formula  symmetry  case  theory  remark  result  measured
Sn2Ge5Si5  P1  +0.75% shear, axes [010] and [001]  DFT (r2SCAN)  -  energy relative to the unstrained structure 0.197 meV per atom; shear stress σ_s 0.318 GPa  -
GeSnO2  P21/m  -  rev-vdW-DF2  -  formation energy per atom -1.34 eV per atom  -
BaMnSn2 intermetallic  I4/mmm  -  DFT (PBEsol)  -  formation energy per atom -0.18 eV per atom  -
PtIrGeSi  Pm  -  DFT (r2SCAN)  -  mean density of states in a window of roughly ±0.2 eV centred on E_F 0.138 states/eV per atom  -
LaNi2As2  I4/mmm  -  rev-vdW-DF2  -  mean atomic volume 17.2 Å^3/atom  -
Al6P5N  P31m  +2.4% biaxial strain in the (0001) plane  DFT (PBE)  -  average ε_∞ 8.349; mean long-wavelength refractive index 2.889  -
B11 ZrAg  P4/nmm  -  DFT (LDA)  -  θ_D from elastic constants 322.7 K  -
AlScS2Se  P2/m  -  PET-OMat-S (machine-learned potential)  -  mean atomic volume 22.4 Å^3/atom  -
B2 ZrRu  Pm-3m  -  PET-OMAD-S (machine-learned potential)  -  mean atomic volume 16.8 Å^3/atom  volume 17.16 Å³/atom (diffraction)
HfWO5 (hafnium tungsten oxide)  Pm  biaxial ε_∥ = +4.5%, (100) plane  MACE-MPA-0 (machine-learned potential)  -  mean atomic volume 15.5 Å^3/atom  -
In2GaAlO6 (indium gallium aluminum oxide)  Cm  (001) in-plane biaxial strain of -3%, no out-of-plane cell relaxation  HSE06@PBE  -  theoretical minimum direct band gap 3.675 eV  -
Ga3P2As  Imm2  -  DFT (PBEsol)  -  polycrystalline longitudinal sound velocity 5.646 km/s; polycrystalline transverse sound velocity 3.297 km/s; θ_D from elastic constants 395.2 K  -
NaCu4Se3 (sodium copper selenide)  P4/mmm  -  r²SCAN+rVV10  doubtful: it includes the strain energy of another functional's geometry  formation energy per atom -0.38 eV per atom  -
HfSiO4  Fmmm  -  HSE06@PBE  -  theoretical band-gap energy 5.92 eV  HfSiO4 (amorphous): band gap 6.0 eV
YZrS2 (yttrium zirconium sulfide)  R-3m  external pressure of 9 GPa  WC  -  mean density of states in a window of roughly ±0.2 eV centred on E_F 0.440 states/eV per atom; avg. Fermi velocity v_F 7.770 10⁵ m/s  -
TiSnSe4 (titanium tin selenide)  -  ultrathin sheet  DFT (LDA)  doubtful: it includes the strain energy of another functional's geometry  formation energy per atom -0.61 eV per atom  -
ScNbH2 (scandium niobium hydride)  Pmmm  ε = +2.4% along [100], all other strain components zero  DFT (PBE)  -  lowest optical-branch frequency at the BZ center (negative for an imaginary mode) 137.4 cm⁻¹  -
NbTaCN  R3m  biaxial ε_∥ = +1.5%, (11-20) plane  PET-OMat-S (machine-learned potential)  -  mean atomic volume 11.4 Å^3/atom  -
Sr2KAsI2  P-6m2  -  DFT (PBE)  -  direction-averaged hole mass m_h (harmonic mean) 1.055 m_0; shear modulus (VRH average) 12.53 GPa; E_Hill 31.54 GPa; elastic stiffness constant C11 40.05 GPa; elastic stiffness constant C12 16.81 GPa  -
SbVN2Cl2  -  ultrathin sheet, +0.8% equibiaxial in-plane strain  DFT (PBE)  -  mean density of states in a window of roughly ±0.2 eV centred on E_F 0.366 states/eV per atom  -
germanium monosulfide (GeS)  -  ultrathin sheet, +2.4% equibiaxial in-plane strain  WC  -  CBM depth below vacuum 3.52 eV  -
Al3NP2  C222  +2% uniaxial strain along [100]  DFT (r2SCAN)  -  theoretical band-gap energy 0.47 eV  -
scheelite-type SrMoO4  I41/a  +1% uniaxial strain along [001]  DFT (PBE)  -  mean transverse normal strain -0.247 %  -
MgHgS2 (magnesium mercury sulfide)  P-4m2  biaxial ε_∥ = -1.2%, (001) plane  DFT (PBEsol)  -  mean atomic volume 23.8 Å^3/atom  -
CsInCl4 (cesium indium chloride)  P42/nmc  (001) in-plane biaxial strain of -2.25%, no out-of-plane cell relaxation  PET-OMat-S (machine-learned potential)  -  energy relative to the unstrained structure 1.963 meV per atom; ⟨σ_∥⟩ (tension positive) -0.373 GPa  -
zinc-blende indium phosphide  -  -  HSE06@PBE  -  theoretical band-gap energy 1.33 eV  band gap 1.34 eV (298 K)
Mn6PtNi5 intermetallic  P2/m  biaxial ε_∥ = -2.4%, (010) plane  DFT (PBE)  -  mean atomic volume 12.9 Å^3/atom  -
MnFe2Si (manganese iron silicide)  R-3m  biaxial ε_∥ = -1%, (11-20) plane  CHGNet 0.3.0 (machine-learned potential)  -  mean atomic volume 10.8 Å^3/atom  unstrained MnFe2Si (Fm-3m): volume 10.92 Å³/atom (diffraction)
InGaAl2N4 (indium gallium aluminum nitride)  Aem2  -  DFT (LDA)  doubtful: it includes the strain energy of another functional's geometry  energy relative to the Pmm2 ordering 0.102 meV per atom  -
TiNiGe (titanium nickel germanide)  Pnma  biaxial ε_∥ = +1.2%, (010) plane  DFT (PBEsol)  -  unit-cell parameter a 6.253 Å; b-axis lattice constant 3.667 Å; c 7.160 Å; mass density 7.251 g/cc; mean nearest-neighbour distance 2.429 Å; shortest Ni–X distance (X in the first shell) 2.346 Å  TiNiGe (Pnma): a = 6.244, b = 3.747, c = 7.147 Å (powder, experimental cell quoted from ICSD 53862, on the paper's own axes); unstrained TiNiGe (NiTiSi type, Pnma): density 7.11 g/cm³ (293 K, X-ray density, X-ray diffraction)
antiperovskite GaCr3N  -  -  SCAN  -  mean density of states in a window of roughly ±0.2 eV centred on E_F 0.875 states/eV per atom  -
perovskite potassium nickel trifluoride  -  -  DFT (PBE)  not the ground state  lowest optical-branch frequency at the BZ center (negative for an imaginary mode) 126.4 cm⁻¹  -